Calculated properties

According to r2SCAN+rVV10, rocksalt SnSe has a volume per atom of 26.8 Å3/atom. Experiment gives SnSe (Fm-3m) a volume of 27.27 Å³/atom (diffraction).
According to r2SCAN+rVV10, RhSbS (Pmn21) has a volumetric mass density of 7.45 g/cm3 and a cohesive energy per atom of 4.56 eV atom⁻¹. When RhSbS (pyrite-type derivative) is measured, the density is 7.79 g/cm³ (298 K, ordered, X-ray density).
According to VASP (PBEsol with hybrid band edges), a crystal of ZnTe with arsenic doping of 10^18.06 per cm³, thermally annealed at 500 °C following 1000 °C growth at anion share 0.48 under hydrogen at 10^−1 bar (remark: in holes, at the solubility limit) has a common logarithm of the doping limit per cubic centimetre of 19.26.
According to our DFT code (r2SCAN), a crystal of GeO2 with aluminum doping of 10^16 per cm³, thermally annealed at 900 °C following 1300 °C growth at anion share 1 under hydrogen at 10^−0.5 bar (remark: hydrogen from H2 or its compound with the anion, whichever gives it the lower chemical potential) has an EF (T = 300 K) of 0.217 eV, an acceptor ionization energy of 0.112 eV and a log10 of the solubility limit in cm⁻³ of 20.85.
According to GLLB-SC, Ba(OH)2 (P-3m1) has a calculated difference between the direct and fundamental band gaps (GLLB-SC) of 0.15 eV.
At the HSE level, K3SbO4 (P2/c) shows a calculated bandgap energy of 3.83 eV.
At the r²SCAN level, MoSe2: monolayer MoSe2 with 1 F, 2 Mo, 1 O and 2 H added, structure 6ccd2d shows an energy relative to the starting structure of -5.31 eV.
At the r²SCAN level, InGeSbO6 (P312) shows a magnetic moment per atom of 0.00 μB/atom.
At the r²SCAN level, Li8O10P2 (C2/m, monoclinic) shows a volume per atom of 9.9 Å3/atom.
According to our DFT code (PBEsol), Al2O3: the α-Al2O3(0001) surface with 2 Cl and 2 H added, structure 45ef40 has an energy relative to the starting structure of -1.70 eV.
According to our DFT code (LDA), niobium in copper at −1.5 GPa and 565 °C (remark: positive pressure is hydrostatic tension) has a solute-vacancy binding energy Eb of 0.199 eV, a relaxation volume of the impurity atom of 8.28 Å^3, an attempt frequency of 5.53 THz and a log10 of the solute diffusion coefficient in cm²/s of -14.15.
According to r²SCAN, BaRb3H5 (P-3m1, trigonal) has a magnetic moment per atom of 0.00 μB/atom.
At the HSE06 defect energies in mass action level, 4H-SiC grown at T = 2200 °C with anion share 1 and doped with Al to 10^20.3 cm^-3 shows a decimal logarithm of the hole number density per cubic centimetre of 19.38, a log₁₀ of the concentration of compensating charges in cm⁻³ of 17.55 and a supersaturation expressed as a chemical potential difference of -0.000527 eV.
According to r²SCAN, PaNiSb2 (P4/nmm) has a volumetric mass density of 10.19 g/cm3, an energy relative to the most stable decomposition products of 37 meV atom⁻¹, a cohesive energy per atom of 4.61 eV atom⁻¹ and a Fermi-level density of states of 0.65 per eV per atom.
At the VASP (PBEsol with hybrid band edges) level, diamond (C) containing 10^19.6 B atoms/cm³ after growth at 1700 °C shows a decimal logarithm of the hole number density per cubic centimetre of 17.48, a log10 of the solubility limit in cm⁻³ of 19.76 and a supersaturation expressed as a chemical potential difference of -0.111 eV.
At the DFT code (r2SCAN) level, InSe:Cd (N_Cd = 10^17.3 cm⁻³, T_growth = 650 °C, anion share = 0.67) shows a decimal logarithm of the hole number density per cubic centimetre of 17.19, a log₁₀ of the concentration of compensating charges in cm⁻³ of 15.92, a log10 of the solubility limit in cm⁻³ of 18.27 and a supersaturation expressed as a chemical potential difference of -0.230 eV.
According to our DFT code (r2SCAN), beryllium-doped GaSb containing 20 mol% AlSb, with a dopant concentration of 10^19.87 cm⁻³, after growth in 10^−3 bar of hydrogen at 700 °C and anion share 0.92 followed by annealing at 350 °C has a decimal logarithm of the hole number density per cubic centimetre of 19.87, an acceptor ionization energy of 0.0138 eV, a log10 of the solubility limit in cm⁻³ of 20.59 and a supersaturation expressed as a chemical potential difference of -0.422 eV.
At the r²SCAN level, Hf2GeO6 (I41/a) shows a hole self-trapping energy of 0.63 eV and an energy of the self-trapped hole level above the valence band maximum of 1.76 eV.
At the DFT code (LDA, charged gate) level, F|Ge2|F at −1% strain with 10.5×10¹² electrons per cm² shows a Stark contribution to the band-gap shift of -7 meV.
According to HSE with spin-orbit coupling, exact exchange interpolated by composition, strained AlGaIn2Sb4 with ε = −2% has an energy offset of the lowest satellite valley (X or L) of -0.105 eV.
At the r²SCAN level, beta-Y2Si2O7 shows a formation energy of -3.50 eV atom⁻¹.
At the r2SCAN+rVV10 level, the Ir3LaB2(20-21) surface (P6/mmm, hexagonal) shows a surface formation energy of 2.04 J m⁻².
At the GGA-PBE level, the (110) surface of TiAu2 (I4/mmm) shows a surface formation energy of 1.18 J m⁻².
At the RPBE level, the CoLaSi(0 0 1) surface (P4/nmm, tetragonal) shows a RPBE ΔE_ads(*N) of -0.81 eV.